Formula & Space group & Case & Functional & Result & measured \\
\hline
sphalerite ZnTe & - & - & r2SCAN+rVV10 & lattice thermal conductivity along the a axis at 300 K from the Boltzmann transport equation with r2SCAN 20.38 W/m·K; lattice thermal cond. κ$_{latt}$ ∥ b (T = 300 K, r2SCAN, Boltzmann eq.) 20.38 W/m·K; c-axis κ$_{lat}$ at 300 K from first-principles Boltzmann transport (r²SCAN) 20.38 W/m·K; phonon mean-free-path at a normalised accumulated thermal conductivity of 0.5 at 300 K (Peierls–Boltzmann equation, r²SCAN) 454.7 nm; direction-averaged phonon thermal conductivity of the isotopically pure crystal at 300 K from the Boltzmann transport equation with r2SCAN 21.30 W/m·K; 4-phonon to total scattering rate ratio for heat-carrying modes (phonon BTE, r2SCAN, 300 K) 27.1 % & thermal conductivity = 0.18 W/(cm K) (300 K, lattice part), thermal conductivity = 13.21 W/(m K) (295 K, photopyroelectric diffusivity and effusivity) \\
cubic HgCd$_3$Te$_4$ & P-43m & (331) face & r2SCAN+rVV10 & surface energy γ 0.42 J/m² & - \\
tetragonal Mn$_3$Al$_5$ & I4/mmm & - & DFT-r2SCAN & shear modulus 83 GPa; elastic modulus 195 GPa & - \\
cubic Ca$_2$Au$_6$Si & Fm-3m & (211) face & DFT-r2SCAN & surface energy γ 0.75 J/m² & - \\
hexagonal Rh$_3$In & P6$_3$/mmc & - & DFT-r2SCAN & electron–phonon coupling constant times mean square phonon energy (r2SCAN, including any spin–orbit correction) 88 meV²; ω$_{log}$ (r2SCAN, with any SOC correction) 16.3 meV & - \\
cubic Zn$_4$Se$_3$S & P-43m & - & DFT-HSE06 & calculated band-gap energy 2.64 eV & - \\
rhombohedral LuCuO$_2$ & R-3m & - & r2SCANh, of the electrons alone, at long wavelengths & n$_{max}$ − n$_{min}$ 0.171; refractive index (RI) 2.106 & - \\
Rh2TeO6 & P42/mnm & (110) surface & r2SCAN+U & surface energy γ 1.03 J/m² & - \\
monoclinic CsAsOF$_4$ & P2$_1$/c & - & G₀W₀@r2SCAN & offset of the lowest direct bandgap above the fundamental bandgap in one-shot GW before excitonic corrections 0.02 eV & - \\
orthorhombic Sr$_2$Si$_5$N$_8$ & Pmn2$_1$ & - & an optimally tuned hybrid with spin-orbit coupling & calculated band-gap energy 5.16 eV & optical gap = 4.4 eV (approximate, reflection spectrum) \\
K4Hf5O12 & P-3m1 & - & DFT-r2SCAN & atomic volume 14.3 Å3/atom & - \\
orthorhombic Mn$_3$Co & Cmcm & - & DFT-r2SCAN & calculated band-gap energy 0.00 eV & - \\